NiAs-type BaO [P63/mmc] was studied in r²SCAN, where its orientation-averaged phonon thermal conductivity at 300 K equals 4.719 W/mK, its phonon thermal conductivity perpendicular to the c-axis at 300 K equals 4.443 W/mK, its κ<sub>ph</sub> ∥ c at 300 K equals 5.271 W/mK and its average κ<sub>L</sub> at 300 K (isotopically pure) equals 4.731 W/mK. Experimentally, BaO (Fm-3m) has a thermal conductivity of 3 W/(m K) (ceramic, 298 K) and a thermal conductivity of 3 W/(m K) (300 K, experimental value quoted from Landolt-Börnstein).

ordered Sn<sub>0.375</sub>Ge<sub>0.625</sub> [No. 215] was studied in PET-MAD-S 1.6 (machine-learned potential) (remark: metallic, and in good metals electrons carry most of the heat; the lattice part leaves out scattering by electrons, so may be too high), where its orientation-averaged phonon thermal conductivity at 300 K equals 18.66 W/mK and its average κ<sub>L</sub> at 300 K (isotopically pure) equals 19.74 W/mK.